With DD-r2SCANH, we obtain for CaWO4 (space group C2/c) a calculated maximum bandgap in the neighbourhood of the Fermi energy of 6.711 eV and a calculated E_LUMO − E_HOMO of 6.711 eV.

With HSE06 hybrid DFT, we obtain for Ge substituting for As (site 2 of 4) in In3B2As4Sb (space group P1) (1 in 16) a calculated maximum bandgap in the neighbourhood of the Fermi energy of 0.280 eV and a calculated E_LUMO − E_HOMO of 0.000 eV.

Calculations on CuHgF5 (space group #12) with HSE03 (remark: doubtful) yield a calculated maximum bandgap in the neighbourhood of the Fermi energy of 2.087 eV.

Calculations on a Mg substitutional on Sn in stannite Cu2ZnSnSe4 (site fraction 1/5) with HSE06 hybrid DFT yield a calculated maximum bandgap in the neighbourhood of the Fermi energy of 0.777 eV and a calculated E_LUMO − E_HOMO of 0.000 eV. Measurements on undoped Cu2ZnSnSe4 (tetragonal (kesterite or stannite), I-4) find a band gap of 0.95 eV (300 K, spectroscopic ellipsometry).

Calculations on a Sn substitutional on In (site 2 of 3) in BiIn3Se6 (space group #11) (site fraction 1/12) with HSE06 hybrid DFT (remark: doubtful: a missing or small moment may come from starting with too little spin, or none) yield a calculated maximum bandgap in the neighbourhood of the Fermi energy of 0.837 eV, a calculated E_LUMO − E_HOMO of 0.000 eV, a total spin moment m_s of the cell of 0.000 μ_B and a maximum local spin moment of 0.000 μ_B.

With MS-B86bl, we obtain for a neutral O monovacancy (site 1 of 3) in NaBa4CuC2O10 (space group #121) (36-atom supercell) (remark: doubtful) a calculated maximum bandgap in the neighbourhood of the Fermi energy of 1.656 eV.

With DD-PBE0, we obtain for Cr substituting for Si in MgSiO3 post-perovskite (space group Cmcm) (16.7% Cr) a calculated maximum bandgap in the neighbourhood of the Fermi energy of 3.916 eV, a calculated E_LUMO − E_HOMO of 3.916 eV, a total spin moment m_s of the cell of 2 μ_B and a maximum local spin moment of 1.807 μ_B. Experimentally, undoped MgSiO3 (enstatite, Pbca) has a band gap of 8.8 eV (300 K, normal-incidence specular reflectance).

With DD-r2SCANH, we obtain for a S substitutional on Se in BeSe (space group #164) (site fraction 1/18) a calculated maximum bandgap in the neighbourhood of the Fermi energy of 4.543 eV and a calculated E_LUMO − E_HOMO of 4.543 eV. Experiment gives undoped BeSe (F-43m) a band gap of 4.0 eV.

Calculations on CaIrO3-type MnGeO3 with HSE06 hybrid DFT (remark: not the ground state) yield a calculated maximum bandgap in the neighbourhood of the Fermi energy of 2.699 eV, a calculated E_LUMO − E_HOMO of 2.699 eV and a maximum local spin moment of 4.589 μ_B. In experiments on MnGeO3 (orthopyroxene (enstatite type), Pbca), the ordered moment is 4.27 μB (for Mn, 1.1 K, second Mn sublattice, neutron diffraction).

Calculations on Cd substituting for B in Ba2MgB2O6 (space group R-3m) (1 in 8) with DFT-LDA yield a calculated maximum bandgap in the neighbourhood of the Fermi energy of 3.540 eV and a calculated E_LUMO − E_HOMO of 0.000 eV.

With HSE06 hybrid DFT, we obtain for an I substitutional on Te in ordered Cd0.5Zn0.5S0.75Te0.25 (space group #160) (site fraction 1/4) a calculated maximum bandgap in the neighbourhood of the Fermi energy of 0.865 eV and a calculated E_LUMO − E_HOMO of 0.000 eV.

Calculations on anti-CdCl2-type Cs2O (space group R-3m) with r2SCAN meta-GGA yield a calculated maximum bandgap in the neighbourhood of the Fermi energy of 1.320 eV and a calculated E_LUMO − E_HOMO of 1.320 eV. In the lab, it shows a band gap of 2.0 eV (approximate).

Calculations on a Sn substitutional on Ga (site 2 of 7) in ordered Ga0.875Al0.125As (space group #156) (site fraction 1/21) with DFT-LDA yield a calculated maximum bandgap in the neighbourhood of the Fermi energy of 0.311 eV and a calculated E_LUMO − E_HOMO of 0.000 eV.

Calculations on a S substitutional on O in Sr2GaTaO6 (space group #225) (site fraction 1/18) with DFT (PBEsol) (remark: doubtful: the cell's symmetry or starting geometry may have kept it from a lower structure) yield a calculated maximum bandgap in the neighbourhood of the Fermi energy of 2.910 eV and a calculated E_LUMO − E_HOMO of 2.910 eV.

Calculations on cation-ordered rocksalt Li3NbO4 with mBJ yield a calculated maximum bandgap in the neighbourhood of the Fermi energy of 4.826 eV and a calculated E_LUMO − E_HOMO of 4.826 eV.

Calculations on a neutral Co monovacancy in a sheet of CoAlCl6 (32-atom supercell) with HSE06 hybrid DFT yield a calculated maximum bandgap in the neighbourhood of the Fermi energy of 2.622 eV, a calculated E_LUMO − E_HOMO of 0.282 eV, a total spin moment m_s of the cell of 3 μ_B and a maximum local spin moment of 0.335 μ_B.

With HSE06 hybrid DFT, we obtain for a neutral Ni antisite on the Ti site in BaTiNiP2 (space group #119) (25-atom supercell) a calculated maximum bandgap in the neighbourhood of the Fermi energy of 0.481 eV, a calculated E_LUMO − E_HOMO of 0.481 eV, a total spin moment m_s of the cell of 4 μ_B and a maximum local spin moment of 0.816 μ_B.

Calculations on a neutral Sc vacancy in Sc2Ga3AlN6 (space group P2/m) (24-atom cell) with revTPSS yield a calculated maximum bandgap in the neighbourhood of the Fermi energy of 0.689 eV and a calculated E_LUMO − E_HOMO of 0.000 eV.

Calculations on Fr2AgBiI6 (space group Fm-3m) with optB88-vdW yield a calculated maximum bandgap in the neighbourhood of the Fermi energy of 0.802 eV and a calculated E_LUMO − E_HOMO of 0.802 eV.

Calculations on Sb substituting for Mg in MgLaNO (space group Pca21) (1 in 8) with DD-r2SCANH yield a calculated maximum bandgap in the neighbourhood of the Fermi energy of 1.535 eV, a calculated E_LUMO − E_HOMO of 1.238 eV, a total spin moment m_s of the cell of 1 μ_B and a maximum local spin moment of 0.074 μ_B.

Calculations on a sheet of In2Ga4Te3S3 with DFT (PBEsol) yield a calculated maximum bandgap in the neighbourhood of the Fermi energy of 1.332 eV and a calculated E_LUMO − E_HOMO of 1.332 eV.

With HSE06 hybrid DFT, we obtain for a neutral In antisite on the Ga site in InGa3Al2N6 (space group #157) (36-atom supercell) a calculated maximum bandgap in the neighbourhood of the Fermi energy of 3.292 eV and a calculated E_LUMO − E_HOMO of 3.292 eV.

With r2SCAN meta-GGA, we obtain for a Pb substitutional on Sc in thortveitite-type Sc2Ge2O7 (site fraction 1/6) a calculated maximum bandgap in the neighbourhood of the Fermi energy of 3.345 eV and a calculated E_LUMO − E_HOMO of 0.337 eV.

With DD-RSH-CAM, we obtain for a neutral native Hf interstitial in Cs2Li2HfSe4 (space group #21) (36-atom supercell) a calculated maximum bandgap in the neighbourhood of the Fermi energy of 2.431 eV and a calculated E_LUMO − E_HOMO of 1.649 eV.

Calculations on a Sn substitutional on Al (next to 4 P) in ordered Ga0.6Al0.4P0.8Sb0.2 (space group #8) (site fraction 1/6) with HSE06 hybrid DFT yield a calculated maximum bandgap in the neighbourhood of the Fermi energy of 1.313 eV and a calculated E_LUMO − E_HOMO of 0.000 eV.

Calculations on neutral interstitial Cu in Pb6SnS7 (space group #71) (28-atom supercell) with HSE06 hybrid DFT yield a calculated maximum bandgap in the neighbourhood of the Fermi energy of 0.587 eV and a calculated E_LUMO − E_HOMO of 0.000 eV.

Calculations on a Bi substitutional on Se in Al2Se2Te (space group #109) (site fraction 1/16) with r2SCAN meta-GGA yield a calculated maximum bandgap in the neighbourhood of the Fermi energy of 1.860 eV and a calculated E_LUMO − E_HOMO of 0.458 eV.

With HISS, we obtain for a B substitutional on Sn in α-PbO2-type SnO2 (space group #60) (site fraction 1/8) a calculated maximum bandgap in the neighbourhood of the Fermi energy of 3.452 eV, a calculated E_LUMO − E_HOMO of 3.452 eV, a total spin moment m_s of the cell of 1 μ_B and a maximum local spin moment of 0.827 μ_B. As measured, SnO2 (Pbcn) has a band gap of 3.74 eV (film, optical transmission).

Calculations on a two-dimensional structure of ordered W0.5Mo0.5S1.5Se0.5 with HSE06 hybrid DFT yield a calculated maximum bandgap in the neighbourhood of the Fermi energy of 2.154 eV and a calculated E_LUMO − E_HOMO of 2.154 eV.

Calculations on an In substitutional on Ge in wurtzite-stannite Cu2ZnGeS4 (site fraction 1/4) with SCAN+rVV10 yield a calculated maximum bandgap in the neighbourhood of the Fermi energy of 0.805 eV and a calculated E_LUMO − E_HOMO of 0.000 eV. In the lab, undoped Cu2ZnGeS4 (orthorhombic, Pmn21) shows a band gap of 2.1 eV.

With r2SCAN meta-GGA, we obtain for MgH4O2I2 (space group C2/m) a calculated maximum bandgap in the neighbourhood of the Fermi energy of 4.413 eV and a calculated E_LUMO − E_HOMO of 4.413 eV.

Calculations on a neutral Te antisite on the Zn site (next to 1 S and 3 Te) in ordered ZnS0.25Te0.75 (space group #38) (32-atom supercell) with GW (G0W0@PBEsol) (remark: doubtful: the step to a band edge, which was taken from another method's bands, may not hold here) yield a calculated maximum bandgap in the neighbourhood of the Fermi energy of 1.156 eV and a calculated E_LUMO − E_HOMO of 1.156 eV.